Simulation summary

crystal & symmetry & case & method & remark & result & experimental value \\
\hline
Ba$_{3}$Sn$_{2}$S$_{7}$ & I4/mmm & - & PET-OMat-S (machine-learned potential) & - & volume per atom 27.4 Å3/atom & Ba3Sn2S7 (P21/c): volume = 28.70 Å³/atom (diffraction) \\
CdSn & Pm$\bar{3}$m & - & HSE03 & - & volume per atom 25.5 Å3/atom & - \\
BeCu$_{2}$Cl$_{4}$ & I$\bar{4}$2m & at 8 GPa & DFT-HSE06 & without LO-TO splitting & highest-frequency Γ mode without LO–TO splitting 598 cm-1 & - \\
SrCu$_{2}$SiS$_{4}$ & I$\bar{4}$2m & +3.6% biaxial strain in the (001) plane, other dimensions held & DFT-PBEsol & - & calculated energy band gap 0.90 eV & unstrained SrCu2SiS4 (P3121): band gap = 3.04 eV (powder, 295 K, diffuse reflectance) \\